{"formula": "rhombohedral Ru₂Mo₂Ti₃(0001) slab", "sg": "R3̄m, No. 166", "xc": "r²SCAN", "γ_surf [J/m2]": 2.8}
{"formula": "LaCuSb2", "sg": "P4/nmm", "xc": "GGA-PBEsol", "net magnetization [μB per atom]": 0.0}
{"formula": "Ce2MnN3", "sg": "Immm", "case": "(110) surface", "xc": "r²SCAN+rVV10", "γ_surf [J/m2]": 1.6}
{"formula": "rhombohedral In₃LuO₆", "sg": "R3̄, No. 148", "xc": "the study of doping limits (r²SCAN, against HSE06's band edges)", "E_CBM − E_pin for n-type doping [eV]": -1.23}
{"formula": "tetragonal Ga₄ZnPt₄Si₃", "sg": "P4̄2m, No. 111", "xc": "r²SCAN", "ρ [g/cc]": 10.00, "E_compound − E_competing phases [meV atom⁻¹]": 3, "cohesive energy (E_coh) [eV per atom]": 4.69, "density of states at the Fermi level [per eV per atom]": 0.39}
{"formula": "trigonal Zr₉Cs₄N₁₂(0001) slab", "sg": "P3̄, No. 147", "xc": "r²SCAN+rVV10", "γ_surf [J/m2]": 0.1}
{"formula": "tetragonal MgCsP", "sg": "P4/nmm, No. 129", "xc": "r²SCAN", "volume per atom [Å^3/atom]": 29}
{"formula": "Ca3MoO6", "sg": "P21/c", "xc": "r²SCAN+rVV10", "bulk modulus B_0 [GPa]": 134}
{"formula": "Ti2TaZnC2", "sg": "P63/mmc", "xc": "r²SCAN", "volume per atom [Å^3/atom]": 13}
{"formula": "tetragonal MgLi₂SiTe₄(112) slab", "sg": "I4̄, No. 82", "xc": "r²SCAN+rVV10", "γ_surf [J/m2]": 0.5}
{"formula": "MnFeGa2", "sg": "P4/mmm", "case": "(221) surface", "xc": "r²SCAN", "γ_surf [J/m2]": 1.5}
{"formula": "monoclinic Lu₂Pr₂SrO₇", "sg": "P2₁, No. 4", "xc": "r²SCAN", "remark": "4f moments left out", "net magnetization [μB per atom]": 0.0}
{"formula": "monoclinic MnCuO₂", "sg": "C2/m, No. 12", "experimental value": "ordered moment = 3.03 μB (for Mn, roughly, at 4 K, by neutron diffraction, on a powder)", "xc": "r²SCAN", "largest atom-resolved magnetic moment [μB]": 3.26, "saturation magnetic polarisation J_s [T]": 0.00, "energy gain of the FM state over the most stable alternative spin configuration [meV per magnetic atom]": -49}
{"formula": "tetragonal AlNb₃Zr₂GeSi₂(110) slab", "sg": "P4₁, No. 76", "xc": "r²SCAN", "adsorption energy of intact CH₄ (r²SCAN) [eV]": -0.29}
{"formula": "hexagonal Ru₃Ni₁₇Y₄", "sg": "P6̄2m, No. 189", "xc": "r²SCAN", "remark": "the magnetic order is undecided", "largest atom-resolved magnetic moment [μB]": 0.26, "saturation magnetic polarisation J_s [T]": 0.11, "magnitude of the spin polarisation P at the Fermi energy [%]": 8, "energy gain of the FM state over the most stable alternative spin configuration [meV per magnetic atom]": -1}
{"formula": "monoclinic Al₃Mg₈Cu₄GeSe₁₆", "sg": "Cm, No. 8", "xc": "r²SCANh", "volume per atom [Å^3/atom]": 24}
{"formula": "orthorhombic NiGa₂O₄ (nickel gallate)", "sg": "Imma, No. 74", "case": "elements: metals", "xc": "r²SCAN", "E_form of the lowest-energy stoichiometric antisite pair [eV]": 0.13}
{"formula": "tetragonal VAs₂ (vanadium diarsenide)", "sg": "I4/mcm, No. 140", "case": "(312) surface plane", "xc": "r²SCAN", "E_vac − E_F [eV]": 4.6}
{"formula": "monoclinic Al₂NiBe₂GeO₈", "sg": "P2₁/m, No. 11", "xc": "r²SCAN+U", "net magnetization [μB per atom]": 0.0}
{"formula": "triclinic Nb₄InCs₁₁Te₄S₁₂", "sg": "P1, No. 1", "xc": "HSE", "calculated band-gap energy [eV]": 2.3}
{"formula": "ilmenite NaBiO3", "sg": "R-3", "case": "(0001) surface, slab: large", "xc": "the study of adsorption in HSE06+D4 (starting from r²SCAN's structures)", "adsorption energy E_ads of OH calculated using HSE06 with the D4 dispersion correction [eV]": 2.37}
{"formula": "cubic Sn₄Cd₄AgRh₄Li₃(110) slab", "sg": "P4̄3m, No. 215", "xc": "r²SCAN", "adsorption energy of intact H₂ (r²SCAN) [eV]": -0.33}
{"formula": "TaRuSb", "sg": "F-43m", "xc": "r²SCAN+rVV10", "formation energy per atom [eV per atom]": -0.5}
{"formula": "hexagonal Zn₃Mg₄O₇", "sg": "P6₃, No. 173", "xc": "r²SCAN", "net magnetization [μB per atom]": 0.0}